{"formula": "TiAgAl2", "sg": "P4/mmm, #123", "xc": "r2SCAN", "density of states within about 0.2 eV of the Fermi level [states/eV per atom]": 0.464, "mean Fermi velocity [10⁵ m/s]": 4.826, "shear modulus (Hill average) [GPa]": 66.46, "Young's modulus (Hill average) [GPa]": 168.1, "elastic constant C11 [GPa]": 192.4, "elastic constant C12 [GPa]": 79.66}
{"formula": "hexagonal Na3Sb", "sg": "P63/mmc", "case": "-2% biaxial strain in the (0001) plane", "xc": "LDA", "hole mass (harmonic mean over directions) [m_e]": 0.214, "energy relative to the unstrained cell [meV/atom]": 4.854, "mean in-plane stress, positive in tension [GPa]": -1.435}
{"formula": "Ca2MoWO8", "sg": "I-4, #82", "xc": "PBE", "remark": "doubtful", "mean electron effective mass [electron masses]": 3.72}
{"formula": "NaAlSi", "sg": "P4/nmm, #129", "observed": "volume 21.03 Å³/atom (diffraction)", "xc": "PET-MAD-S 1.6 (machine-learned potential)", "volume [Å³ per atom]": 20.6}
{"formula": "CaAuSb", "sg": "P63/mmc, #194", "xc": "LDA (VWN)", "calculated band gap [eV]": 0.00}
{"formula": "NiPtCu2", "sg": "I4/mmm, #139", "xc": "MACE-MPA-0 (machine-learned potential)", "volume [Å³ per atom]": 12.7}
{"formula": "GaAlN2", "sg": "P4/mmm", "case": "-1% uniaxial strain along [001]", "xc": "PET-OMat-S (machine-learned potential)", "volume [Å³ per atom]": 9.1}
{"formula": "rhombohedral KNbO3", "case": "-2.25% biaxial strain in the (0001) plane", "xc": "LAK", "calculated band gap [eV]": 3.08}
{"formula": "fluorite-type ScH2", "observed": "volume 9.12 Å³/atom (diffraction)", "xc": "PBE", "volume [Å³ per atom]": 9.1}
{"formula": "GaAl3As4", "sg": "P-4m2", "xc": "GLLB-SC", "hole mass (harmonic mean over directions) [m_e]": 0.245}
{"formula": "Na3LiBr4", "sg": "Pm-3m, #221", "xc": "PW91", "remark": "doubtful: it includes the strain energy of another functional's geometry", "energy of mixing from NaBr and LiBr in the Fm-3m structure [meV/atom]": 20.03}
{"formula": "tetragonal GeO2", "case": "at 12 GPa", "observed": "GeO2 (tetragonal, P42/mnm) at ambient pressure: bulk modulus 259 GPa", "xc": "PET-OMAD-S (machine-learned potential)", "bulk modulus [GPa]": 284}
{"formula": "Mo2ZrCN2", "sg": "P3m1, #156", "xc": "r2SCAN", "calculated band gap [eV]": 0.00}
{"formula": "2H-Ag", "case": "+1% biaxial strain in the (0001) plane", "xc": "r2SCAN", "lowest optical phonon at the zone centre (negative if imaginary) [cm⁻¹]": 70.57}
{"formula": "CaMg2N2", "sg": "P-3m1, #164", "case": "-2.4% biaxial strain in the (0001) plane", "observed": "unstrained CaMg2N2 (trigonal P-3m1): band gap 3.2 eV (powder, 300 K, diffuse reflectance)", "xc": "HSE06", "calculated band gap [eV]": 3.44}
{"formula": "Bi2O2Se", "sg": "I4/mmm", "case": "+0.75% biaxial strain in the (001) plane", "observed": "unstrained Bi2O2Se (tetragonal layered, I4/mmm): a = 3.88, c = 12.16 Å", "xc": "PBEsol", "lattice constant a [Å]": 3.903, "lattice constant c [Å]": 12.08, "density [g/cm³]": 9.546, "mean distance to the nearest neighbour [Å]": 2.512, "shortest distance from Bi to its first shell of neighbours [Å]": 2.321, "longest distance from Bi to its first shell of neighbours [Å]": 2.321}